compound & space group & system & method & remark & result & measured \\
\hline
Ga$_{3}$AlN$_{4}$ & P-43m, No. 215 & biaxial ε$_{∥}$ = +1.6%, (001) plane & GFN1-xTB (tight binding) & - & energy relative to the unstrained cell 2.946 meV/atom; mean in-plane stress, positive in tension 2.285 GPa & - \\
NbSiC2 & P63mc & - & optB88-vdW & - & density of states within about 0.2 eV of the Fermi level 0.423 states/eV per atom & - \\
Hf$_{3}$SnO$_{8}$ & P-4m2, No. 115 & - & MACE-MPA-0 (machine-learned potential) & - & volume 11 Å³ per atom & - \\
ScTaO$_{4}$ & Cmmm, No. 65 & - & r2SCAN meta-GGA & - & volume 12 Å³ per atom & - \\
LaYFe2O6 & P4/mmm & - & DFT (PBEsol) & doubtful: it includes the strain energy of another functional's geometry & formation energy -2.4 eV per atom & - \\
CoO & I-4m2, No. 119 & [110]–[001] shear strain: +2.4% & DFT (PBE) & - & largest spin moment on one atom 2.139 μB; energy relative to the unstrained cell 0.947 meV/atom; shear stress 1.146 GPa & unstrained CoO (NaCl type, Fm-3m): ordered moment 3.8 μB (for Co, extrapolated to 0 K) \\
NbWRu₂O₈ (niobium tungsten ruthenium oxide) & P2/m, No. 10 & (100) plane strained biaxially by +0.8% & DFT (PBE) & - & lattice constant a 4.771 Å; lattice constant b 2.938 Å; lattice constant c 9.715 Å; density 7.402 g/cm³; mean distance to the nearest neighbour 1.992 Å; shortest distance from Nb to its first shell of neighbours 2.002 Å & - \\
CaF2-type NiSi$_{2}$ & - & - & DFT-LDA & - & volume 13 Å³ per atom & volume 13.17 Å³/atom (diffraction) \\
Li$_{2}$AuSb & F-43m, No. 216 & same cell size and shape as Li$_{2}$AgSb & DFT (PBEsol) & - & mean distance to the nearest neighbour 2.834 Å; mean distance from the Au site to its 8 nearest neighbours 2.834 Å & - \\
GaAl & R-3m, No. 166 & biaxial ε$_{∥}$ = +1.5%, (10-10) plane & DFT-LDA & - & volume 16 Å³ per atom & - \\
B2 CoFe & Pm-3m, No. 221 & biaxial ε$_{∥}$ = -2.4%, (001) plane & DFT (PBEsol) & doubtful & energy relative to the unstrained cell 10.32 meV/atom & - \\
spinel CdCr$_{2}$S$_{4}$ & Fd-3m, No. 227 & biaxial ε$_{∥}$ = +0.5%, (001) plane & DFT (PBE) & - & lowest optical phonon at the zone centre (negative if imaginary) 90.97 cm⁻¹ & - \\